## IrLaNbO$_{6}$ [P$\bar{3}$1c, No. 163]
HSE06 results
net magnetization: 0.11 μB per atom

## Co$_{6}$MnRu$_{5}$ [Cmmm, No. 65], lattice fixed to that of MnFe$_{5}$Co$_{6}$
PBEsol results
net magnetization: 0.05 μB per atom

## Zr2VNi4Si4 [Imm2]
PBEsol results
net magnetization: 0.07 μB per atom

## S$_{3}$Se$_{7}$Sn$_{3}$V$_{2}$ [P3m1, No. 156]
rev-vdW-DF2 results
net magnetization: 0.15 μB per atom

## Cd$_{2}$In$_{3}$MnS$_{8}$ [R$\bar{3}$m, No. 166]
LDA results
net magnetization: 0.16 μB per atom

## TbTe [Fm$\bar{3}$m, No. 225], ε$_{biax}$ = +1% in the (110) plane
PBEsol results
remark: doubtful: the cells may be in different spin or electronic states, so their differences needn't come from the stated change
net magnetization: 2.80 μB per atom

## Co$_{3}$SiU$_{2}$ [P6$_{3}$/mmc, No. 194], under biaxial strain of +3.6% in the (0001) plane, other dimensions fixed
r2SCAN results
net magnetization: 0.43 μB per atom

## MgMnO3 [Cmcm]
HSE06 results
remark: not the ground state
net magnetization: 0.60 μB per atom

## BDyPRu$_{2}$ [Cmcm, No. 63]
HISS results
net magnetization: 1.00 μB per atom

## L12 Fe$_{3}$Ga [Pm$\bar{3}$m, No. 221], under uniaxial strain of -0.75% in the [111] direction
HISS results
remark: doubtful: the cells may be in different spin or electronic states, so their differences needn't come from the stated change
net magnetization: 1.98 μB per atom

## CPuRu$_{3}$ [Pm$\bar{3}$m, No. 221]
PBEsol+SOC results
net magnetization: 0.69 μB per atom

## O$_{8}$Ti$_{3}$W [Immm, No. 71]
mBEEF results
net magnetization: 0.16 μB per atom

## α-Fe$_{2}$O$_{3}$ [R$\bar{3}$c, No. 167]
MS-B86bl results
net magnetization: 1.99 μB per atom
measured: saturation moment per atom = 0.002 μB (α (hematite), in a saturating field, along perpendicular to [111], weak ferromagnetic moment of canted antiferromagnet)

## IrMnPt$_{6}$ [I4/mmm, No. 139], ε$_{biax}$ = +2.4% in the (001) plane
PBEsol results
net magnetization: 0.00 μB per atom

## Ba2NiGe2O7 [P-421m]
PBEsol results
net magnetization: 0.17 μB per atom

## MnGaGe [P4/nmm], +2.4% biaxial strain in the (001) plane
rSCAN results
net magnetization: 1.00 μB per atom
measured: unstrained MnGaGe (P4/nmm): saturation moment per atom = 0.5533 μB (4.2 K, saturation magnetization)

## Co$_{8}$Fe$_{2}$VW [P$\bar{4}$m2, No. 115]
PBEsol results
remark: doubtful
net magnetization: 0.96 μB per atom

## TaCo2In [P4/mmm]
PBEsol+SOC results
net magnetization: 0.30 μB per atom

## AgO$_{6}$V$_{2}$ [P$\bar{1}$, No. 2], under 6 GPa pressure
PBEsol results
net magnetization: 0.00 μB per atom

## C$_{2}$Si$_{2}$U$_{3}$ [I4/mmm, No. 139]
LDA results
net magnetization: 0.43 μB per atom

## C$_{18}$H$_{19}$F$_{2}$FeN$_{6}$O$_{3}$S$_{2}$ [Cc, No. 9]
HSE06 results
net magnetization: 0.10 μB per atom

## Bi$_{2}$FeO$_{6}$Ru [P4/mmm, No. 123], under 20 GPa pressure
PBEsol results
net magnetization: 0.32 μB per atom

## Fe$_{6}$Si [R$\bar{3}$m, No. 166], under 2.5 GPa pressure
OFR2 results
net magnetization: 1.75 μB per atom

## Al$_{8}$Co$_{4}$IrNi$_{2}$Pt [Fmm2, No. 42], lattice fixed to that of Ru$_{4}$IrPtNi$_{2}$Al$_{8}$
LDA results
net magnetization: 0.08 μB per atom

## S$_{5}$Te$_{3}$V$_{3}$Zr [P3m1, No. 156]
SCAN+rVV10 results
net magnetization: 0.31 μB per atom

## CoPt$_{2}$Sc$_{3}$ [P4/mmm, No. 123], under 12 GPa pressure
PBEsol+SOC results
remark: doubtful
net magnetization: 0.04 μB per atom

## C$_{4}$CdCoN$_{4}$Se$_{4}$ [I$\bar{4}$, No. 82]
PBEsol results
net magnetization: 0.21 μB per atom

## Co$_{2}$Nb$_{3}$PtSi$_{3}$ [P3m1, No. 156]
LAK results
net magnetization: 0.11 μB per atom

## Fe5Pt4Ni4 [I4/m]
BEEF-vdW results
net magnetization: 1.38 μB per atom

## As$_{2}$Ba$_{2}$Os [I4/mmm, No. 139]
PBEsol results
net magnetization: 0.05 μB per atom

## Ti4CoAg3 [P4/mmm]
LDA results
net magnetization: 0.00 μB per atom

## Ni$_{5}$Pd [P$\bar{6}$2m, No. 189]
r2SCAN results
net magnetization: 0.67 μB per atom